{"compound": "ZrSn5N8 (zirconium tin nitride)", "space_group": "R-3m, no. 166", "method": "PBEsol", "calculated smallest direct gap [eV]": 0.770}
{"compound": "ordered Sc0.6Al0.2Ga0.2N", "space_group": "Imm2, no. 44", "method": "HSE06", "calculated smallest direct gap [eV]": 2.266}
{"compound": "beta-CuCNS", "space_group": "R3m, no. 160", "system": "-1% isotropic strain within the (10-10) plane", "experiment": "CuCNS (rhombohedral beta-CuCNS, R3m): smallest direct gap = 3.84 eV (film, UV-vis absorption)", "method": "HSEsol", "calculated smallest direct gap [eV]": 3.425}
{"compound": "PdTeBr", "space_group": "C2/m, no. 12", "method": "TASK", "calculated smallest direct gap [eV]": 1.211}
{"compound": "La2Zr2O7 (lanthanum zirconium oxide)", "space_group": "C2/m, no. 12", "method": "HSE06", "calculated smallest direct gap [eV]": 5.795}
{"compound": "Ba4CaTe5", "space_group": "R-3m", "method": "HSE06", "calculated smallest direct gap [eV]": 2.792}
{"compound": "C14H24Pb2", "space_group": "C2/m, no. 12", "method": "HSE06+D3", "calculated smallest direct gap [eV]": 5.526}
{"compound": "CdHgZn3Se5", "space_group": "R3m", "method": "HSE06", "calculated smallest direct gap [eV]": 1.124}
{"compound": "ordered ZrS0.5Se1.5", "system": "sheet", "method": "vdW-DF-cx", "calculated smallest direct gap [eV]": 0.696}
{"compound": "CaAu2GeS2Se2", "space_group": "C2, no. 5", "method": "PBE0", "calculated smallest direct gap [eV]": 2.850}
{"compound": "YbH4N2", "space_group": "I4_1/amd, no. 141", "method": "SCAN", "remark": "4f levels left out", "calculated smallest direct gap [eV]": 2.939}
{"compound": "C20H14N2O8", "space_group": "P-1", "method": "r2SCAN+D3(BJ)", "calculated smallest direct gap [eV]": 1.162}
{"compound": "ordered In0.5Ga0.5P0.5As0.5", "space_group": "Pmm2, no. 25", "method": "HSE06", "calculated smallest direct gap [eV]": 1.145}
{"compound": "Ba4As2O", "space_group": "I4mm, no. 107", "method": "GW (G₀W₀@r2SCAN)", "calculated smallest direct gap [eV]": 1.361}
{"compound": "Al2GeSe", "space_group": "I-42d, no. 122", "method": "optB88-vdW", "calculated smallest direct gap [eV]": 1.335}
{"compound": "trirutile-type MgTa2O6", "system": "(001)-plane biaxial strain: -4.5%, cell clamped out of plane", "experiment": "unstrained MgTa2O6 (P42/mnm): band gap = 4.28 eV (absorption edge in optical transmission)", "method": "DSH", "calculated smallest direct gap [eV]": 5.770}
{"compound": "Rb-K-Mg-Bi compound Rb2K2MgBi2", "space_group": "R-3m, no. 166", "method": "HSE06", "calculated smallest direct gap [eV]": 0.849}
{"compound": "CuAgC4N6", "space_group": "Amm2, no. 38", "method": "r²SCAN", "calculated smallest direct gap [eV]": 2.683}
{"compound": "TiZr3S4Se4", "space_group": "P3m1", "method": "r2SCAN+D3(BJ)", "calculated smallest direct gap [eV]": 0.598}
{"compound": "HfSn4Se10 (hafnium tin selenide)", "space_group": "P-3m1, no. 164", "system": "-1.5% isotropic strain within the (0001) plane", "method": "LDA", "calculated smallest direct gap [eV]": 0.824}
{"compound": "Na4MgSi2Se6", "space_group": "C2, no. 5", "system": "-3% strain along the [100] axis, no transverse cell relaxation", "experiment": "unstrained Na4MgSi2Se6 (monoclinic, C2): band gap = 2.85 eV", "method": "HSE06", "calculated smallest direct gap [eV]": 3.829, "total energy per atom referenced to zero strain [meV per atom]": 5.210, "uniaxial stress (tension positive) [GPa]": -2.138}
{"compound": "Li2CdSnS4 (lithium cadmium tin sulfide)", "space_group": "I-42m, no. 121", "experiment": "Li2CdSnS4 (orthorhombic, Pmn21): band gap = 3.26 eV", "method": "HSE06", "calculated smallest direct gap [eV]": 3.054, "direction-averaged hole mass mh (harmonic mean) [m0]": 0.607}
{"compound": "tetragonal SrTiO3", "system": "-1% isotropic strain within the (001) plane", "experiment": "unstrained SrTiO3 (I4/mcm): band gap = 3.2 eV (single crystal, 4.2 K, spectroscopic ellipsometry)", "method": "PBEsol0", "calculated smallest direct gap [eV]": 4.152}
{"compound": "SiBi4Te7", "space_group": "P-3m1, no. 164", "system": "-1.5% isotropic strain within the (0001) plane", "method": "SCAN", "calculated smallest direct gap [eV]": 0.628}